Computed values

Q: What does r2SCAN+rVV10 give for hexagonal Eu$_2$F$_3$I (P6$_3$/mmc, No. 194)?
A: The volume per atom is 19.4 Å³ per atom.

Q: What does r2SCAN+rVV10 give for fluorite-type barium dibromide?
A: The volume per atom is 37.5 Å³ per atom.
Measurements on BaBr2 (Pnma) find a volume of 33.90 Å³/atom (diffraction).

Task: estimate the r2SCAN meta-GGA result for orthorhombic MgMn$_2$Ni$_3$Si$_3$ (Pnma, No. 62).
Answer: volume per atom 12.8 Å³ per atom

Task: estimate the r2SCAN+U result for tetragonal FeO$_6$Sr$_2$Ti (P4/mmm, No. 123).
Answer: volume per atom 11.7 Å³ per atom

Task: estimate the r2SCAN meta-GGA result for trigonal GaGe$_2$Sr (P$\bar{3}$m1, No. 164).
Answer: volume per atom 24.0 Å³ per atom

Task: estimate the vdW-DF-cx result for 2H-lead diiodide (P$\bar{3}$m1, No. 164).
Answer: volume per atom 41.6 Å³ per atom
In the lab, PbI2 (P-3m1) shows a volume of 41.79 Å³/atom (diffraction).

Task: estimate the r2SCAN+U result for orthorhombic ClCs$_2$F$_5$V$_2$ (Amm2, No. 38).
Answer: volume per atom 20.6 Å³ per atom

Q: What does r2SCAN meta-GGA give for RbNiMn2O6 (Cm)?
A: The volume per atom is 14.2 Å³ per atom.

Task: estimate the HSE06 hybrid DFT result for NiCrO(AsO4) (C2/c).
Answer: volume per atom 11.4 Å³ per atom

Q: What does HSE06 hybrid DFT give for trigonal BaBiF$_6$Rb (P3, No. 143)?
A: The volume per atom is 17.6 Å³ per atom.

Q: What does r2SCAN+rVV10 give for hexagonal cesium trichlorocuprate(II) (P6$_1$22, No. 178)?
A: The volume per atom is 26.4 Å³ per atom.
Measurements on it find a volume of 26.94 Å³/atom (diffraction).

Task: estimate the r2SCAN meta-GGA result for orthorhombic calcium tetraborate (CaB$_4$O$_7$) (Pmn2$_1$, No. 31).
Answer: volume per atom 8.1 Å³ per atom

Task: estimate the r2SCAN meta-GGA result for NdRu2Si2 (I4/mmm).
Answer: volume per atom 17.3 Å³ per atom
Experiment gives it a volume of 17.12 Å³/atom (diffraction).

Q: What does r2SCAN meta-GGA give for cubic Al$_4$Ca$_3$Pt$_4$ (I$\bar{4}$3m, No. 217)?
A: The volume per atom is 20.6 Å³ per atom.

Q: What does r2SCAN+rVV10 give for monoclinic Cl$_2$I$_2$La$_8$Ru$_3$ (C2/m, No. 12)?
A: The volume per atom is 31.2 Å³ per atom.

Q: What does r2SCAN meta-GGA give for monoclinic HfLuO$_6$Ta (Pc, No. 7)?
A: The volume per atom is 11.7 Å³ per atom.

Q: What does r2SCAN+U give for rhombohedral CoCrLi$_2$O$_4$ (R$\bar{3}$m, No. 166)?
A: The volume per atom is 8.4 Å³ per atom.

Q: What does r2SCAN meta-GGA give for Rb3BP2 (C2/c)?
A: The volume per atom is 32.6 Å³ per atom.
Measurements on it find a volume of 32.33 Å³/atom (diffraction).

Task: estimate the r2SCAN+rVV10 result for CsAuCl3 (P4/mbm) (no spin).
Answer: volume per atom 33.4 Å³ per atom
Experiment gives CsAuCl3 (Fm-3m) a volume of 28.61 Å³/atom (diffraction).

Q: What does r2SCAN meta-GGA give for tetragonal Co$_2$PtRh (P4/mmm, No. 123)?
A: The volume per atom is 13.1 Å³ per atom.

Q: What does r2SCAN meta-GGA give for LiFePt2 (I4/mmm)?
A: The volume per atom is 13.5 Å³ per atom.

Task: estimate the HSEsol result for tetragonal ordered Ge$_{0.5}$Si$_{0.5}$C (I$\bar{4}$2d, No. 122).
Answer: volume per atom 10.9 Å³ per atom

Q: What does r2SCAN meta-GGA give for SrPuF6 (Fm-3m)?
A: The volume per atom is 23.8 Å³ per atom.

Q: What does r2SCAN meta-GGA give for rhombohedral LaOSeTl (R$\bar{3}$m, No. 166)?
A: The volume per atom is 25.6 Å³ per atom.